Simulation summary

## quartz-type germanium oxide
revTPSS results
cell volume per atom: 14 Å^3/atom
experiment: volume = 13.54 Å³/atom (298 K, diffraction)

## CrSi (chromium monosilicide) [P213, cubic]
AM05 results
cell volume per atom: 12 Å^3/atom
experiment: volume = 12.33 Å³/atom (diffraction)

## B2 YIr [Pm-3m, cubic]
optB86b-vdW results
cell volume per atom: 20 Å^3/atom
experiment: volume = 19.65 Å³/atom (diffraction)

## orthorhombic lanthanum gallate [Pnma, orthorhombic]
BLYP results
cell volume per atom: 13 Å^3/atom
experiment: volume = 11.74 Å³/atom (diffraction)

## Pb4V2O4(Se2O5)(SeO3)4 [Fdd2, orthorhombic]
optB86b-vdW results
cell volume per atom: 15 Å^3/atom
experiment: volume = 15.07 Å³/atom (296 K, diffraction)

## Na2Zn3(SeO3)4 [C2/c]
optB86b-vdW results
cell volume per atom: 14 Å^3/atom
experiment: volume = 14.16 Å³/atom (293 K, diffraction)

## Th2S3 [Pnma]
B3LYP results
cell volume per atom: 25 Å^3/atom
experiment: volume = 23.61 Å³/atom (diffraction)

## B2 YRh [Pm-3m]
revTPSS results
cell volume per atom: 20 Å^3/atom
experiment: volume = 19.77 Å³/atom (diffraction)

## antiferroelectric potassium cyanide
MACE-MPA-0 (a learned potential that was trained on PBE), at its own relaxed structure and not DFT's results
cell volume per atom: 23 Å^3/atom

## CaFe4Sb12 skutterudite
r2SCAN0 results
cell volume per atom: 24 Å^3/atom

## LiBa4Ga5Se12 [P-421c, tetragonal]
BLYP results
cell volume per atom: 31 Å^3/atom
experiment: volume = 27.35 Å³/atom (93 K, diffraction)

## hemimorphite (Zn4Si2O7(OH)2·H2O)
GGA-PBEsol results
cell volume per atom: 11 Å^3/atom
experiment: volume = 11.48 Å³/atom (diffraction)

## HoAu2 [I4/mmm, tetragonal]
rVV10 results
cell volume per atom: 21 Å^3/atom
experiment: volume = 20.15 Å³/atom (diffraction)

## GdRh2 [Fd-3m]
revPBE+D3 results
cell volume per atom: 17 Å^3/atom

## rock-salt niobium mononitride
r²SCAN results
cell volume per atom: 11 Å^3/atom
experiment: volume = 10.47 Å³/atom (diffraction)

## Sr2YNbO6 (strontium yttrium niobate) [P21/c, monoclinic]
r2SCAN+D3 results
cell volume per atom: 14 Å^3/atom
experiment: volume = 14.05 Å³/atom (293 K, diffraction)

## 1T-TiS2 [P-3m1]
vdW-DF3-opt2 results
cell volume per atom: 19 Å^3/atom
experiment: volume = 18.96 Å³/atom (diffraction)

## TlCl [Pm-3m]
AM05 results
cell volume per atom: 28 Å^3/atom
experiment: volume = 29.68 Å³/atom (diffraction)

## rutile TiO2 [P42/mnm]
GGA-PBEsol results
cell volume per atom: 10 Å^3/atom
experiment: volume = 10.40 Å³/atom (diffraction)

## cristobalite-type boron phosphate
r2SCAN+D4 results
cell volume per atom: 10 Å^3/atom
experiment: volume = 10.38 Å³/atom (diffraction)

## C15 ScCo2
HSE06+D3 results
cell volume per atom: 14 Å^3/atom
experiment: volume = 13.63 Å³/atom (diffraction)

## BaV2O6·H2O [P212121]
rVV10 results
cell volume per atom: 14 Å^3/atom

## cubic cesium lead trichloride
vdW-DF3-opt2 results
cell volume per atom: 36 Å^3/atom
experiment: volume = 35.22 Å³/atom (diffraction)

## vacancy-ordered double perovskite cesium tin(IV) bromide [Fm-3m, cubic]
HSE results
cell volume per atom: 39 Å^3/atom